First-principles data

compound; space group; case; method; atomic volume [Å³/atom]; experiment
Ca5Si3; I4/mcm; -; DFT-PBEsol; 26; volume 27.13 Å³/atom (diffraction)
Ga2AlBAs4; Pm; +0.75% uniaxial strain along [100]; MACE-MPA-0 (machine-learned potential); 21; -
BaLiAgGeSe4; I-4; +3% uniaxial strain along [001]; PET-MAD-S 1.6+D3(BJ) (machine-learned potential); 26; -
CdZn2O3; P3m1; -; RPBE; 14; -
Ge2SbInTe5; P3m1; +2.4% biaxial strain in the (0001) plane; rVV10; 32; -
Cd2STe; R3m; -; Stillinger-Weber (force field); 29; -
Ti2SiGe; Pmmm; +3% biaxial strain in the (001) plane; DFT-PBEsol; 15; -
SrSc2HfO6; R32; -; SevenNet-0 (machine-learned potential); 13; -